rigid-ion Morse (force field) predicts that rhombohedral barium titanium oxide (biaxial ε<sub>∥</sub> = -2.4%, (0001) plane) (remark: doubtful) has a min. optical phonon freq. at Γ (imag. as negative) of 188.6 cm^-1.

MACE-MPA-0 (machine-learned potential) predicts that BC8 carbon has an incompressibility of 387 GPa. Experiment gives C (cubic, Fd-3m) a bulk modulus of 442 GPa (298 K).

PET-OMAD-S (machine-learned potential) gives CdZn2O3 [P63mc] a volume per atom of 13.1 Å^3/atom.

PBE gives Ga<sub>3</sub>Al<sub>2</sub>As<sub>4</sub>P [R3m] a min. optical phonon freq. at Γ (imag. as negative) of 47.87 cm^-1.

WC gives PtNi<sub>5</sub> [Cmmm] a DOS near E<sub>F</sub> (about ±0.2 eV) of 1.651 states/eV per atom, a spin polarization ratio near the Fermi energy of -74.39 % and a maximum site-projected spin moment of 0.711 μB.

MS2 predicts that ZrTi<sub>2</sub>N<sub>3</sub> [Cmmm] has a DOS near E<sub>F</sub> (about ±0.4 eV) of 0.393 states/eV per atom.

PET-OMat-S (machine-learned potential) gives FeZn5Te6 [P3m1] a volume per atom of 29.5 Å^3/atom.

PBEsol gives Nb<sub>3</sub>CS<sub>2</sub> [P-3m1] (at 3 GPa) a DOS near E<sub>F</sub> (about ±0.4 eV) of 0.696 states/eV per atom.

PBE predicts that PbSi<sub>3</sub>C<sub>4</sub> [P3m1] (uniaxially strained by +1.5% along [11-20], zero transverse strain) has a calculated band-gap energy of 0.24 eV.

MACE-MPA-0 (machine-learned potential) predicts that tetragonal platinum monosulfide (biaxial ε<sub>∥</sub> = -1.5%, (100) plane) has a volume per atom of 18.8 Å^3/atom. When unstrained PtS (P42/mmc) is measured, the volume is 18.36 Å³/atom (diffraction).

r2SCAN predicts that elemental selenium (Se) [P3<sub>1</sub>21] (remark: doubtful: it relaxed to a cell whose proportions differ from the given one's by over 8%) has an electron effective mass m* of 0.28 mₑ.

PBE+D3(BJ) predicts that BiSbNb<sub>2</sub>Cl<sub>16</sub> [C2] (+2% strain applied along the [010] axis) has a calculated smallest valence-to-conduction band gap at the same k-point of 1.595 eV.

PET-MAD-S 1.6 (machine-learned potential) predicts that Ge<sub>5</sub>Si<sub>7</sub> [Cm] has a formation enthalpy of 0.00 eV/atom.

SevenNet-l3i5 (machine-learned potential) predicts that PbGe<sub>3</sub> [P-4m2] has a modulus of rigidity (Hill average) of 13.73 GPa, a modulus of elasticity (Hill average) of 37.74 GPa, an elastic stiffness coefficient c<sub>11</sub> of 66.18 GPa, an elastic stiffness coefficient c<sub>12</sub> of 38.90 GPa, an elastic stiffness coefficient c<sub>13</sub> of 41.82 GPa and an elastic stiffness coefficient c<sub>33</sub> of 73.37 GPa.

SCAN predicts that TiMoCN [P3m1] (-0.5% uniaxial strain along [0001]) has a DOS near E<sub>F</sub> (about ±0.2 eV) of 0.857 states/eV per atom and an average Fermi velocity of 2.698 10⁵ m/s.

PW91 gives MgCdHg<sub>2</sub>Te<sub>4</sub> [Pmm2] a calculated smallest valence-to-conduction band gap at the same k-point of 0.424 eV.

HSEsol gives ReO3-type tungstic oxide (biaxial ε<sub>∥</sub> = -0.8%, (110) plane) a calculated band-gap energy of 1.63 eV. Experimentally, unstrained WO3 (P21/c) has a band gap of 2.7 eV (indirect).

PBEsol predicts that BaSrSi<sub>4</sub> [I-4m2] (biaxial ε<sub>∥</sub> = -0.75%, (001) plane) has a volume per atom of 23.2 Å^3/atom.

PET-MAD-S 1.6 (machine-learned potential) predicts that half-Heusler TiNiSi (biaxial ε<sub>∥</sub> = -1.2%, (110) plane) (remark: without LO-TO splitting) has a maximum zone-center phonon frequency (no LO-TO splitting) of 377 cm^-1.

GW (G₀W₀@PBE) gives InGaN<sub>2</sub> [P3m1] (uniaxially strained by -1.5% along [11-20], zero transverse strain) a calculated band-gap energy of 0.88 eV. As measured, In0.5Ga0.5N (alloy, wurtzite, P63mc) has a band gap of 1.75 eV (film, 295 K, optical absorption).

PBEsol gives Zr<sub>3</sub>HfS<sub>8</sub> [R-3m] a formation enthalpy of -1.37 eV/atom.

SCAN predicts that NiCuAl [I4mm] (biaxial ε<sub>∥</sub> = +2%, (100) plane) has a DOS near E<sub>F</sub> (about ±0.2 eV) of 0.445 states/eV per atom and an average Fermi velocity of 6.349 10⁵ m/s.

PBEsol gives ZrTiNi<sub>2</sub>Si<sub>4</sub> [Pm] a calculated band-gap energy of 0.00 eV.

PET-OMAD-S (machine-learned potential) predicts that BAlPSb [P3m1] (at 4 GPa) has a volume per atom of 18.3 Å^3/atom.